First-principles data

We ran MACE-MPA-0 (machine-learned potential) on the point defect N(Ge) in Ge-I (site fraction 1/32) and found that its substitutional energy is 1.71 eV.
When an atomically thin sheet of beta-MoTe2 (2 layers thick) is calculated with DFT-LDA, the work function is 4.72 eV. Experimentally, MoTe2 (1T' (monoclinic), P21/m) has a work function of 4.5 eV (film, UPS).
We ran MACE-MPA-0+D3(BJ) (machine-learned potential) on the point defect V(Sb)^0 in Al3AsSb2 (Imm2, orthorhombic) (30-atom supercell, referenced to the pure elements) and found that its E_f is 2.73 eV.
We ran rVV10 on an atomically thin sheet of beta-PbO (Pbcm, orthorhombic) (2 layers thick) (remark: doubtful: the result may have an error that comes from the set-up or the analysis) and found that its CBM effective mass is 0.38 m_0.
When a (11-20) film of YAlO3 (about 8 Å thick (on the ordered crystal's own axes), with S for the outermost O) is calculated with HSE06@PBE, the calculated band-gap energy is 4.44 eV.
We ran DFT (PBEsol) on the Ga5InAs6(010) surface (Cm, monoclinic) (film 18.2 angstroms in thickness) and found that its electron affinity χ is 4.21 eV.
When the marcasite-type OsP2(010) surface (film 17.7 angstroms in thickness) is calculated with DFT (PBEsol), the γ_surf is 2.15 J/m².
We ran DFT (PBEsol) on the (010) surface of PtCu3 (C2/m) (6.8 Å film) and found that its work function is 4.68 eV.
We ran r2SCAN meta-GGA on the point defect Hf(Nb) in NbTa2CN2 (P1, triclinic) (site fraction 1/6) and found that its electronic density of states near the Fermi level (within about 0.4 eV) is 0.241 states/eV per atom.
When In3Ga3Se4Te2 (Cm) is calculated with DFT-LDA, the calculated band-gap energy is 0.20 eV.
We ran DFT (PBEsol) on Zr3HfS8 (P1, triclinic) and found that its Hf–neighbour distance averaged over the 7 closest atoms is 2.586 Å.
When the point defect V(O)^0 (next to 2 Ir and 1 Ru) in Ir2RuWO8 (Cmmm, orthorhombic) (24-atom host supercell) is calculated with r2SCAN meta-GGA, the electronic density of states near the Fermi level (within about 0.4 eV) is 0.376 states/eV per atom.
When a (110) film of ZnSe (about 12 Å thick, with S for the outermost Se) is calculated with HSE06 hybrid DFT, the electron affinity χ is 3.71 eV.
We ran DFT (PBEsol) on the Al2NP(11-20) surface (R-3m, rhombohedral) (film 7.8 angstroms in thickness) and found that its mean nearest-neighbour distance is 2.085 Å, its vertical distance between the film's topmost and bottommost nuclei is 6.797 Å and its shortest interatomic distance is 1.932 Å.
When As substituting for Se (site 2 of 2) in In4TeSe2S (P3m1) (25% As) is calculated with PBE+D3(BJ) (remark: doubtful), the net magnetic moment of the simulation cell (spin only) is 0.137 μB and the maximum atom-resolved spin moment is 0.027 μB.
We ran DFT (PBEsol) on Cu substituting for Pt (next to 2 Li and 10 Pt) in LiPt7 (Fm-3m) (1 in 28) and found that its electronic density of states near the Fermi level (within about 0.4 eV) is 0.948 states/eV per atom.
We ran rev-vdW-DF2 on Mo2W2SeSTe6 (Pm, monoclinic) and found that its mass per unit volume is 8.265 g/cm3, its mean nearest-neighbour distance is 2.607 Å, its lattice constant a is 5.977 Å, its lattice constant b is 3.457 Å, its c lattice constant is 13.97 Å and its interaxial angle β in the conventional cell is 91.29 deg.
We ran DFT (PBE) on a sheet of SnGeS2TeSe and found that its work function is 5.21 eV.
We ran DFT-LDA on Bi2Sb4Se6Te3 (C2/m) and found that its formation energy from the elements is -0.19 eV per atom.
When the MoTaC2(11-20) surface (P-6m2, hexagonal) (film 5.9 angstroms in thickness) is calculated with MACE-MPA-0 (machine-learned potential), the γ_surf is 2.78 J/m².
We ran r2SCAN meta-GGA on the CoVSi(010) surface (Pnma, orthorhombic) (film 3.5 angstroms in thickness) and found that its γ_surf is 2.71 J/m².
When an atomically thin sheet of Ge4Se3S is calculated with HSE06 hybrid DFT, the electron affinity χ is 3.05 eV.
We ran DFT (PBEsol) on the PdIrSi2(010) surface (Pmn21, orthorhombic) (film 10.8 angstroms in thickness) and found that its electronic density of states near the Fermi level (within about 0.2 eV) is 0.551 states/eV per atom.
We ran HSE06@PBE on an atomically thin sheet of AgNO2 (Imm2, orthorhombic) (3 layers thick) and found that its ionization potential is 7.51 eV.
When Li2Na2Se3S (P3m1, trigonal) is calculated with PBE+D3(BJ) (remark: doubtful: it includes the strain energy of another functional's geometry), the formation energy from the elements is -0.87 eV per atom.
We ran DFT (PBE) on AlScMgO4 (R3m, rhombohedral) and found that its lattice constant a is 3.267 Å, its c lattice constant is 25.07 Å, its mass per unit volume is 3.444 g/cm3, its mean nearest-neighbour distance is 1.945 Å and its shortest interatomic distance is 1.868 Å.
We ran rev-vdW-DF2 on an atomically thin sheet of MoWSe4 (C2/m, monoclinic) (1 monolayer) and found that its electron affinity χ is 3.93 eV.
We ran PET-MAD-S 1.6 (machine-learned potential) on Al4In4P4Sb3As (R3m, rhombohedral) and found that its arithmetic mean of the Voigt and Reuss shear moduli is 28.75 GPa, its Hill-averaged Young's modulus is 74.17 GPa, its second-order elastic constant C11 is 104.1 GPa, its second-order elastic constant C12 is 40.29 GPa, its second-order elastic constant C13 is 32.27 GPa and its second-order elastic constant C33 is 112.1 GPa.
We ran r2SCAN meta-GGA on the ZnHgCd3Te5(010) surface (Cm, monoclinic) (film 9.1 angstroms in thickness) and found that its electron affinity χ is 3.70 eV.
We ran r²SCAN+rVV10 on an atomically thin sheet of MoSTe (P3m1, trigonal) (1 monolayer) and found that its calculated band-gap energy is 1.30 eV.
When ReO3-type WO3 is calculated with PBE0, the calculated largest Eg near the Fermi energy is 2.179 eV and the calculated highest occupied to lowest unoccupied eigenvalue gap is 2.179 eV. In experiments on WO3 (P21/c), the band gap is 2.7 eV (indirect).
We ran SevenNet-0 (machine-learned potential) on the CuCo(001) surface (P2/m, monoclinic) (film 6.1 angstroms in thickness) and found that its γ_surf is 1.61 J/m².